When rock-salt SrS is calculated with DFT-PBE, the unit-cell parameter a is 6.060 Å. When it is measured, a = 6.02 Å.
When ordered W0.5Mo0.5S2 (P-3m1) is calculated with PBE+D3(BJ), the unit-cell parameter a is 3.152 Å and the unit-cell parameter c is 24.23 Å.
We ran DFT-PBEsol on a silicon dopant on a gallium site (Si_Ga) (next to 2 As and 2 P) in ordered Ga0.5Al0.5As0.75P0.25 (Pm) (sublattice concentration 1/8) and found that its unit-cell parameter a is 6.492 Å, its lattice parameter b is 3.960 Å, its unit-cell parameter c is 6.876 Å, its average distance from the impurity site to the 4 nearest atoms is 2.364 Å and its relative change in volume per atom is -0.223 %.
When substitutional copper (Cu_Ni) in hcp Ni (6.25% Cu substitution) is calculated with DFT-PBEsol, the unit-cell parameter a is 2.450 Å, the unit-cell parameter c is 4.026 Å, the average distance from the impurity site to the 12 nearest atoms is 2.465 Å and the relative change in volume per atom is 0.516 %.
When InSc5N5Sb (P3m1) is calculated with DFT-PBEsol, the unit-cell parameter a is 3.518 Å and the unit-cell parameter c is 18.19 Å.
When Ge substituting for Ga in InGaO3 (R32) (12.5% Ge) is calculated with DFT-PBE, the unit-cell parameter a is 5.367 Å, the unit-cell parameter c is 14.13 Å, the average distance from the impurity site to the 6 nearest atoms is 1.985 Å and the relative change in volume per atom is 0.883 %.
We ran DFT-r2SCAN on Si3Ge (Imm2) and found that its unit-cell parameter a is 3.868 Å, its lattice parameter b is 12.78 Å and its unit-cell parameter c is 6.698 Å.
When a tantalum dopant on a tungsten site (Ta_W) in WO3 (P4/nmm) ((001)-oriented, in-plane biaxial strain of -1%, 1 of 8 sites doped) is calculated with DFT-PBEsol, the unit-cell parameter a is 5.284 Å, the unit-cell parameter c is 3.967 Å, the average distance from the impurity site to the 5 nearest atoms is 1.916 Å and the relative change in volume per atom is 0.254 %.
When TiTaAl6 (P4/mmm) (biaxially strained by +1% in the (001) plane) is calculated with DFT-PBE, the unit-cell parameter a is 3.887 Å and the unit-cell parameter c is 8.580 Å.
When Bi substituting for S (site 1 of 3) in W4Se5S3 (Cm) (1 in 6) is calculated with PBE+D3(BJ), the unit-cell parameter a is 26.63 Å, the lattice parameter b is 3.241 Å, the unit-cell parameter c is 5.602 Å, the average distance from the impurity site to the 3 nearest atoms is 2.870 Å and the relative change in volume per atom is 3.558 %.
We ran rVV10 on Br substituting for S in orthorhombic PdS2 (Pbca) (1 in 16) and found that its unit-cell parameter a is 5.594 Å, its lattice parameter b is 5.693 Å, its unit-cell parameter c is 7.599 Å, its average distance from the impurity site to the 3 nearest atoms is 2.663 Å and its relative change in volume per atom is 1.533 %.
We ran DFT-PBEsol on an aluminum dopant on a silicon site (Al_Si) in ε-CoSi (25% Al substitution) and found that its unit-cell parameter a is 4.437 Å, its average distance from the impurity site to the 13 nearest atoms is 2.553 Å and its relative change in volume per atom is 2.652 %.